{"formula": "PuSe₂", "sg": "P4/nmm", "xc": "M06-SX", "largest on-site spin moment [μ_B]": 5.029}
{"formula": "FeGaO₄", "sg": "I4₁md", "case": "+1.6% (001) biaxial strain, out-of-plane dimension fixed", "xc": "HSE12s", "largest on-site spin moment [μ_B]": 3.326}
{"formula": "RbFeCl₃", "sg": "Pm3̄m", "case": "ε_[001] = +0.75%, uniaxial", "lab value": "unstrained RbFeCl3 (P63/mmc): ordered moment = 2 μB (for Fe, 1.6 K, neutron powder diffraction)", "xc": "SCAN+rVV10", "largest on-site spin moment [μ_B]": 3.494}
{"formula": "ScBiFe₂O₆", "sg": "R3", "case": "magnetic ordering: ferromagnetic", "xc": "r2SCAN", "largest on-site spin moment [μ_B]": 3.880}